DFT results

* NbAsO5 [P4/nmm], +2% uniaxial strain along [110]: DFT (PBE) lattice constant a 6.808 Å, lattice constant c 4.117 Å, density 4.314 g/cm³, mean distance to the nearest neighbour 1.727 Å, shortest distance from O to its first shell of neighbours 1.706 Å, longest distance from O to its first shell of neighbours 1.779 Å
* CoFeNiPt [Pmmm, #47]: revTPSS net magnetic moment 1.41 μB per atom [experiment: CoFeNiPt (alloy, Fm-3m): saturation moment per atom 1.452 μB (50 K, isothermal magnetization)]
* rock-salt SrTe: MACE-MPA-0 (machine-learned potential) volume 37.9 Å³ per atom
* W2MoO9 [Cmmm], +2.25% shear strain between [100] and [010]: MACE-MPA-0 (machine-learned potential) energy relative to the unstrained cell 5.387 meV/atom, shear stress 5.358 GPa
* BiCl [C2/m, #12]: r2SCAN+D4 hole mass (harmonic mean over directions) 0.333 m_e
* GaLi$_{4}$O$_{8}$V$_{3}$ [C2/m, #12]: PBE+U largest spin moment on one atom 1.860 μB
* In$_{2}$NP [P3m1, #156]: DFT (r2SCAN) density of states within about 0.2 eV of the Fermi level 0.097 states/eV per atom
* WMoS2Te2 [Cm], +1.5% biaxial strain in the (100) plane, other dimensions held: DFT-LDA hole mass (harmonic mean over directions) 1.278 m_e, energy relative to the unstrained cell 5.719 meV/atom, mean in-plane stress, positive in tension 2.951 GPa
* Au$_{2}$InPd [P3m1, #156]: DFT-LDA (remark: doubtful) mean Fermi velocity 7.469 10⁵ m/s
* BN [P6$_{3}$/mmc, #194]: hybrid DFT (HSE06) calculated smallest direct gap 6.604 eV [experiment: BN (hexagonal (h-BN), P63/mmc): smallest direct gap 6.4 eV (film, 300 K, photocurrent spectroscopy)]
* AgMo [P4/mmm, #123], -1.2% biaxial strain parallel to (001): AM05 density of states within about 0.2 eV of the Fermi level 0.644 states/eV per atom, mean Fermi velocity 5.989 10⁵ m/s, mean in-plane stress, positive in tension -5.003 GPa
* NbWSe3Te [P3m1], +3% biaxial strain in the (0001) plane: PBE+D3(BJ) strain normal to the (0001) plane -1.171 %
* CoPt2NiGe4 [Pm]: MACE-MPA-0 (machine-learned potential) volume 15.2 Å³ per atom
* ClHg [I4$_{1}$/amd, #141]: DFT (r2SCAN) (remark: doubtful) density of states within about 0.2 eV of the Fermi level 0.348 states/eV per atom
* Ga5AlN6 [Cm]: DFT (PBE) (remark: without LO-TO splitting) highest zone-center phonon frequency 709 cm⁻¹
* fcc Cu: GFN1-xTB (tight binding) volume 14.0 Å³ per atom [experiment: volume 11.81 Å³/atom (diffraction)]
* ordered Ni$_{2}$Si$_{0.5}$Ge$_{0.5}$ [P$\bar{6}$m2, #187], using the Ir$_{4}$SiGe cell parameters: DFT (PBE) density of states within about 0.2 eV of the Fermi level 0.773 states/eV per atom
* Li$_{2}$MoO$_{6}$Sn [R3, #146]: DFT (r2SCAN) calculated band gap 2.56 eV
* O$_{3}$SnTi [R$\bar{3}$, #148]: DFT (PBE) density 4.173 g/cm³, mean distance to the nearest neighbour 1.967 Å, lattice constant a 5.140 Å, lattice constant c 22.39 Å, mean distance from the Sn site to its 6 nearest neighbours 2.824 Å [experiment: a = 5.075 Å (powder X-ray diffraction)]
* ordered MoS$_{0.75}$Se$_{1.25}$ [P3m1, #156], +0.8% biaxial strain parallel to (0001): PBE+D3(BJ) energy relative to the unstrained cell 1.769 meV/atom, mean in-plane stress, positive in tension 1.950 GPa
* CoSb [P63/mmc], on the lattice of CoAs: DFT (r2SCAN) density of states within about 0.2 eV of the Fermi level 0.430 states/eV per atom, mean Fermi velocity 6.958 10⁵ m/s, largest spin moment on one atom 0.000 μB
* Cu$_{2}$InO$_{4}$Sc [P$\bar{3}$m1, #164], +1.5% biaxial strain parallel to (0001): DFT (PBEsol) (remark: doubtful) mean in-plane stress, positive in tension 2.885 GPa
* CoGd$_{4}$In [F$\bar{4}$3m, #216]: PBE+U largest spin moment on one atom 7.040 μB
* AsS [Fm$\bar{3}$m, #225]: DFT (PBEsol) (remark: doubtful) density of states within about 0.2 eV of the Fermi level 0.679 states/eV per atom, mean Fermi velocity 11.28 10⁵ m/s
* Hf2WTiO8 [Cmm2], -1.2% uniaxial strain along [001]: optB88-vdW density of states within about 0.4 eV of the Fermi level 0.352 states/eV per atom, spin polarisation near the Fermi level 54.46 %, largest spin moment on one atom 1.023 μB
* Co$_{9}$LaP$_{4}$ [I4/mcm, #140]: DFT (PBE) largest spin moment on one atom 1.160 μB
* L21 HfRu$_{2}$Sn: AM05 bulk modulus 219 GPa
* NiO$_{6}$Si$_{2}$Sr [C2/c, #15]: rigid-ion Morse (force field) shear modulus (Hill average) 60.21 GPa, Young's modulus (Hill average) 153.2 GPa, Poisson's ratio (Hill average) 0.272, longitudinal speed of sound in a polycrystal 6.750 km/s, transverse speed of sound in a polycrystal 3.777 km/s, elastic Debye temperature 550.7 K
* CdO$_{6}$Zn$_{5}$ [P3m1, #156]: DFT (PBE) calculated band gap 0.26 eV
* CsLuSn2O6 [Amm2], at 1.5 GPa: DFT (PBEsol) mean electron effective mass 0.19 electron masses
* AsGaInP [Pmm2, #25], +0.75% biaxial strain parallel to (001): MACE-MPA-0+D3(BJ) (machine-learned potential) lowest optical phonon at the zone centre (negative if imaginary) 69.59 cm⁻¹
* In2NAs [P-4m2]: SCAN density of states within about 0.2 eV of the Fermi level 0.093 states/eV per atom